Simulation summary

Formula, Space group, System, Theory, Remark, Result, measured
Sc2Se2Te, R-3m, "nanosheet, 1-layer-thick film", rVV10, -, E_form -1.40 eV atom⁻¹, -
InGaSSe, R3m, "As substituting for Se, 1 in 7", PBE+D3(BJ), -, calculated maximum gap around the Fermi energy 0.564 eV; calculated gap between the highest occupied and lowest unoccupied levels 0.000 eV, -
RuO2, P42/mnm, "(001) slab, t_film = 7.8 Å", GGA-PBE, -, calculated energy gap 0.00 eV, "bulk RuO2 (P42/mnm): band gap 0 eV (a metal, no gap)"
Fe2CoPd, P4/mmm, "(110) slab, t_film = 7.8 Å", GGA-PBE, -, net spin moment 2.00 μB per atom, -
WMoTe2Se2, -, nanosheet, rev-vdW-DF2, -, electron affinity 3.79 eV, -
CsTlClI, P4mm, "(110) slab, t_film = 6.8 Å", HSE06@PBE, -, calculated lowest direct band-gap energy E_dir 4.001 eV, -
FePdSi2, P21, "(001) slab, t_film = 4.7 Å", optB86b-vdW, doubtful, electron affinity 4.77 eV, -
Ga3Al2AsSb4, Cm, -, PET-OMAD-S (machine-learned potential), without LO-TO splitting, highest Γ-point phonon frequency 329 cm^-1, -
Sn3Ge3Si4, Cm, "neutral Sn vacancy (next to 3 Ge and 1 Si), 30-atom cell, from the pure elements", GGA-PBE, doubtful: it includes the strain energy of another functional's geometry, E_form 1.01 eV, -
TiSi2-type TiGe2, -, "(001) slab, t_film = 8.7 Å", optB88-vdW, doubtful: it includes the strain energy of another functional's geometry, surface energy γ 1.56 J/m^2, -
Mg2Ag5, C2/m, -, MACE-MPA-0 (machine-learned potential), without LO-TO splitting, highest Γ-point phonon frequency 220 cm^-1, -
ordered Ge0.5Si0.5O2, C2221, "bismuth substitutional on germanium, 1 in every 4 substituted", LDA, -, total spin moment m_s of the cell 1 μB; max. atomic spin moment m_s 0.216 μB, -
ordered CoGe0.5Si0.5, P21, "(001) slab, t_film = 9.0 Å", GGA-PBEsol, -, surface energy γ 2.22 J/m^2, -
ordered Sn0.25Ge0.75, P63mc, "gallium substitutional on germanium (next to 3 Ge and 1 Sn), Ga doping level: 4.17%", GGA-PBEsol, -, "near-Fermi-level density of states (DOS, window half-width ≈ 0.4 eV) 0.131 states/eV per atom", -
WP2, C2/m, "(100) slab, t_film = 14.9 Å", LDA, -, WF 4.90 eV, -
Al3GaP2N2, Cmc21, -, GGA-PBE, -, mass per unit volume 3.272 g/cm^3; ⟨d_NN⟩ 2.049 angstrom; lattice constant a 7.048 angstrom; b-axis length 12.18 angstrom; unit cell dimension c 5.690 angstrom; mean nearest-neighbour (NN) distance of nitrogen for a coordination number of 4 1.979 angstrom, -
CoNiCu2Al6, P3m1, "cadmium substitutional on copper (next to 8 Al and 3 Co), 1 in every 6 substituted", LDA, -, "near-Fermi-level density of states (DOS, window half-width ≈ 0.4 eV) 0.220 states/eV per atom", -
GaAlNAs, P3m1, "neutral nitrogen monovacancy, 36-site supercell", PBE+D3(BJ), -, "near-Fermi-level density of states (DOS, window half-width ≈ 0.4 eV) 0.195 states/eV per atom", -
vacancy-ordered double perovskite Cs2PdI6, -, "platinum substitutional on palladium, 1 in every 4 substituted", MACE-MPA-0 (machine-learned potential), -, ΔE_sub -0.39 eV, -
Ta2C, -, "(10-10) slab, slab thickness of about 8 Å", GGA-PBE, -, WF 3.71 eV, -
ordered Hf0.5Zr0.5O2, P212121, -, GGA-PBE, doubtful: it includes the strain energy of another functional's geometry, E_form -3.52 eV atom⁻¹, -
Al3Co, Pm-3m, -, EAM (force field), -, K_0 101 GPa, -
HfZr2CN2, P-3m1, "(10-10) slab, t_film = 8.4 Å", r²SCAN, -, WF 3.63 eV, -
InAl2P3, Imm2, "neutral phosphorus monovacancy (next to 3 Al and 1 In), 30-site supercell", r2SCAN0, doubtful, total spin moment m_s of the cell 0.250 μB; max. atomic spin moment m_s 0.025 μB, -